Simulation summary

monoclinic TiTaCu2 (P2/m) | OFR2 (remark: doubtful: it includes the strain energy of another functional's geometry) | formation energy from the elements: 0.20 eV/atom
perovskite YRuO3 | DFT-HSE06 (remark: doubtful) | theoretical band gap: 1.34 eV; vs experiment: band gap = 0.07 eV (temperature dependence of resistivity)
Ta5NbIr2Ni4 (I4/mmm) | HISS | V/N: 14.6 Å^3/atom
cubic TaPtCuZn (F-43m) | rSCAN (remark: doubtful: it includes the strain energy of another functional's geometry) | formation energy from the elements: -0.34 eV/atom
tetragonal BaAlCuAs2 (I-4m2) | DFT-HSE06 | theoretical minimum direct band gap: 0.742 eV | VRH shear modulus G: 30.32 GPa | Young's modulus (Voigt–Reuss–Hill average): 77.77 GPa | elastic stiffness constant C11: 141.5 GPa | elastic stiffness constant C12: 14.34 GPa | elastic stiffness constant C13: 29.99 GPa
orthorhombic Ga2AlB2N5 (Imm2), at 4 GPa | rVV10 | V/N: 9.0 Å^3/atom
monoclinic Cd2Br3Cl3 (C2), at 1.5 GPa | DSH | theoretical minimum direct band gap: 4.884 eV
trigonal Pt2Zn2Si (P-3m1) | MS1 | formation energy from the elements: -0.49 eV/atom
BaSr3Cl4Br4 (I4mm) | DFT-r2SCAN | frequency of the lowest Γ-point optical mode (negative values denote imaginary frequencies): 43.32 cm-1 | relative permittivity εr (electronic contribution, averaged over directions): 2.945 | isotropically averaged refractive index n(λ → ∞): 1.716 | extraordinary minus ordinary refractive index: -0.008
Li2HgSnSeTe3 (Cm) | DFT-HSE06 | theoretical minimum direct band gap: 1.268 eV
monoclinic KAgZn3S3O (Cm) | SOGGA (remark: doubtful: it includes the strain energy of another functional's geometry) | formation energy from the elements: -0.74 eV/atom
rhombohedral RbWF6 (R-3), at the lattice parameters of RbCrF6 | DFT-r2SCAN (remark: without LO-TO splitting) | top zone-centre optical mode: 694 cm-1
tetragonal HfGeAs (P4/nmm) | DFT-r2SCAN | V/N: 18.5 Å^3/atom
Pb2NiF6 (P-3) | r2SCAN+rVV10 | average electron effective mass: 1.97 m₀
orthorhombic VWIrCu (Pmmm) | DFT-HSE06 | formation energy from the elements: -0.07 eV/atom
tetragonal LiAlO2 (I-42d) | DFT-r2SCAN | static εr: 5.8
WNi2 (Immm), +2% biaxial strain in the (001) plane, other dimensions held | optB88-vdW | theoretical band gap: 0.00 eV
monoclinic Sc3In2AlN6 (P2/m) | DFT-r2SCAN (remark: doubtful) | average electron effective mass: 0.34 m₀
cubic ZrNi4In (F-43m) | r2SCAN+rVV10 | formation energy from the elements: -0.40 eV/atom
MgCd4O5 (I-4) | PET-OMAD-S+D3(BJ) (machine-learned potential) (remark: without LO-TO splitting) | top zone-centre optical mode: 529 cm-1
orthorhombic SrZnO2 (Pnma), at 8 GPa | B3LYP (remark: without LO-TO splitting) | top zone-centre optical mode: 664 cm-1
KHSe (R3m) | DFT-r2SCAN | average electron effective mass: 0.35 m₀
double perovskite Ba2InTaO6 | DFT-r2SCAN | V/N: 14.3 Å^3/atom
tetragonal NaRbS (P4_2/mmc) | PET-OMAD-S (machine-learned potential) (remark: without LO-TO splitting) | top zone-centre optical mode: 219 cm-1